compound & space group & system & experiment & method & remark & result \\
\hline
Ba2Bi2O5 & Ima2 & -4.5% biaxial strain in the (001) plane, other dimensions held & - & r²SCAN & - & calculated smallest direct gap 1.341 eV \\
HgBe$_{4}$S$_{3}$Se$_{2}$ & #44 & - & - & MS-PBEl & - & calculated smallest direct gap 2.205 eV \\
MgLa$_{2}$ZrO$_{6}$ & #148 & +1.5% biaxial strain parallel to (0001), zero out-of-plane strain & - & HSE & - & calculated smallest direct gap 5.961 eV; median energy of the optical transitions 10.09 eV; energy relative to the unstrained cell 6.753 meV/atom; mean in-plane stress, positive in tension 5.774 GPa \\
Ca$_{3}$PbSe$_{4}$ & #123 & - & - & GGA-PBEsol & - & calculated smallest direct gap 0.927 eV \\
SnPb$_{7}$Se$_{4}$Te$_{4}$ & #6 & - & - & HSE & - & calculated smallest direct gap 0.726 eV \\
A-type Y$_{2}$O$_{3}$ & - & -3% strain applied along the [11$\bar{2}$0] axis & unstrained Y2O3 (Ia-3): band gap 5.6 eV (approximate value) & HSE & - & calculated smallest direct gap 6.039 eV; hole mass (harmonic mean over directions) 0.903 m_e; energy relative to the unstrained cell 2.812 meV/atom; uniaxial stress, positive in tension -2.107 GPa \\
Bi$_{2}$Si$_{3}$O$_{9}$ & #176 & - & - & DD-RSH-CAM & - & calculated smallest direct gap 6.485 eV \\
Sr$_{3}$ZnO$_{4}$ & #38 & - & - & evGW0@r2SCAN & - & calculated smallest direct gap 3.609 eV; median energy of the optical transitions 9.673 eV \\
MgTiF6 & P-31c & +3% uniaxial strain along [0001] & - & vdW-DF-cx & - & calculated smallest direct gap 4.881 eV \\
α-As$_{2}$Te$_{3}$ & - & shear strain of +4.5% between the [001] and [010] directions & unstrained As2Te3 (monoclinic, C2/m): band gap 1.0 eV (0 K) & M06-2X & - & calculated smallest direct gap 2.467 eV \\
AgPS$_{3}$ & #71 & - & - & revPBE0 & - & calculated smallest direct gap 3.241 eV; median energy of the optical transitions 8.851 eV \\
Cs3Rb2CuBiSb & R3m & - & - & PBE0 & - & calculated smallest direct gap 2.105 eV \\
La$_{3}$CuGeS$_{7}$ & #173 & at the lattice parameters of La$_{3}$CuPbS$_{7}$ & unstrained La3CuGeS7 (P63): band gap 2.57 eV & GGA-PBEsol & - & calculated smallest direct gap 1.705 eV \\
delafossite AgAlO$_{2}$ & #166 & uniaxial [11$\bar{2}$0] strain of +1.5%, laterally clamped & - & WC & - & calculated smallest direct gap 2.917 eV \\
YAP (YAlO$_{3}$) & - & biaxial ε$_{∥}$ = -0.5%, (001) plane & - & r²SCAN & - & calculated smallest direct gap 6.216 eV \\
ZrSnSSe$_{3}$ & #8 & - & - & HSE & doubtful & calculated smallest direct gap 0.755 eV \\
Nb$_{3}$O$_{5}$ & #1 & - & - & r²SCAN & doubtful: the gap is so narrow that the bands may be crossed or inverted & calculated smallest direct gap 0.232 eV \\
Cd2HgZnSe4 & Pm & - & - & HSE06@PBE & - & calculated smallest direct gap 1.040 eV \\
RhBO$_{3}$ & #167 & - & - & HSE & - & calculated smallest direct gap 3.322 eV \\
Hg$_{2}$Mg$_{5}$S$_{4}$Se$_{3}$ & #160 & - & - & HSE & - & calculated smallest direct gap 1.176 eV \\
MnAlSi & #62 & - & - & HSE & - & calculated smallest direct gap 2.278 eV \\
NaAuO2 & Cmcm & - & - & r²SCAN & - & calculated smallest direct gap 1.823 eV \\
O3-NaCoO$_{2}$ & - & uniaxial [1$\bar{1}$00] strain of +1%, laterally clamped & - & GLLB-SC & - & calculated smallest direct gap 2.559 eV \\
C$_{22}$H$_{18}$B$_{2}$ & #14 & - & - & r2SCAN+D3(BJ) & doubtful: the cell isn't fully relaxed & calculated smallest direct gap 2.403 eV \\